Computed values

Within r2SCANh, ordered RbCl₀.₈I₀.₂ (P4/mmm) is found to have a calculated min. direct gap of 5.028 eV.
LaScB₄C₄ (P4/m) was studied in MACE-MPA-0 (machine-learned potential), where its formation enthalpy equals -0.39 eV per atom.
ZrSiO₄ (Pmc2₁) was studied in PBE, where its mass per unit volume equals 4.586 g/cc, its average nearest-neighbor distance equals 1.852 Å, its length of lattice vector a equals 3.038 Å, its unit-cell parameter b equals 5.078 Å, its unit-cell edge length c equals 8.604 Å and its avg. NN distance at the Si site (7 neighbors) equals 2.030 Å. Measurements on ZrSiO4 (zircon, I41/amd) find a density of 4.65 g/cm³ (high-type zircon).
Within LDA, BaSrHfTiO₆ (Pmm2) (-4.5% biaxial strain in the (001) plane) (remark: without LO-TO splitting) is found to have a highest optical phonon frequency at Γ of 930 1/cm.
Within PBE, Ge₂Bi₂Te₅ (Cm) is found to have a shortest Ge–X distance (X in the first shell) of 2.746 Å and a maximum first-shell bond length around germanium of 3.428 Å.
ordered Mg₀.₃₇₅Cd₀.₆₂₅O (Pm) was studied in MACE-MPA-0 (machine-learned potential), where its bulk modulus B equals 92 GPa.
ordered Sc₀.₅In₀.₅N (P4/mmm) (at 1.5 GPa) was studied in SevenNet-0 (machine-learned potential) (remark: without LO-TO splitting), where its highest optical phonon frequency at Γ equals 450 1/cm.
Na2Bi2S3Se (Imm2) (-2.4% uniaxial strain along [010]) was studied in PBE, where its energy relative to the unstrained structure equals 5.834 meV per atom and its σ (uniaxial, tension positive) equals -3.179 GPa.
Within GW (G0W0 from PBE), WS₂ (P6₃/mmc) (+2.4% biaxial strain in the (0001) plane) is found to have a calculated Eg of 1.24 eV. When WS2 (layered van der Waals crystal, P63/mmc) is measured, the band gap is 1.4 eV (300 K, ionic liquid-gated ambipolar transistor transfer curves).
CrZn₃As₂Cl₂ (Cmm2) was studied in HSEsol, where its net magnetization equals 0.50 Bohr magnetons per atom.
Within PBE, L10 PtPd (+1.5% biaxial strain in the (001) plane) is found to have a length of lattice vector a of 2.835 Å, a unit-cell edge length c of 3.863 Å, a mass per unit volume of 16.12 g/cc, an average nearest-neighbor distance of 2.784 Å, a shortest Pt–X distance (X in the first shell) of 2.784 Å and a maximum first-shell bond length around platinum of 2.835 Å.
HBr (I4mm) was studied in GW (G0W0 from PBE), where its calculated Eg equals 7.07 eV.